{"compound": "Ge2SbGaTe5", "space_group": "P3m1", "method": "LDA", "average volume per atom [A^3/atom]": 27}
{"compound": "příbramite (copper antimony diselenide)", "space_group": "No. 62", "system": "-2.4% (010) biaxial strain", "method": "PBE", "average volume per atom [A^3/atom]": 24}
{"compound": "2H-tungsten diselenide", "space_group": "No. 194", "system": "-1% (0001) biaxial strain", "measured": "unstrained WSe2 (P63/mmc): volume = 20.26 Å³/atom (diffraction)", "method": "PBE+D3(BJ)", "average volume per atom [A^3/atom]": 19}
{"compound": "monoclinic Mg₂Sn₂HfO₈", "space_group": "No. 12", "method": "MACE-MPA-0 (machine-learned potential)", "average volume per atom [A^3/atom]": 13}
{"compound": "AlB3N4", "space_group": "Pmm2", "method": "GFN1-xTB (tight binding)", "remark": "doubtful: it relaxed to a cell whose proportions differ from the given one's by over 8%", "average volume per atom [A^3/atom]": 12}
{"compound": "rhombohedral ordered Sn₀.₅Ge₀.₁₂₅Si₀.₃₇₅", "space_group": "No. 160", "system": "+0.5% (0001) biaxial strain", "method": "PBEsol", "average volume per atom [A^3/atom]": 27}
{"compound": "δ-WN", "space_group": "P-6m2", "measured": "volume = 10.23 Å³/atom (diffraction)", "method": "PBE", "average volume per atom [A^3/atom]": 10}
{"compound": "orthorhombic Mn₂CrCo", "space_group": "No. 25", "method": "PBE", "average volume per atom [A^3/atom]": 11}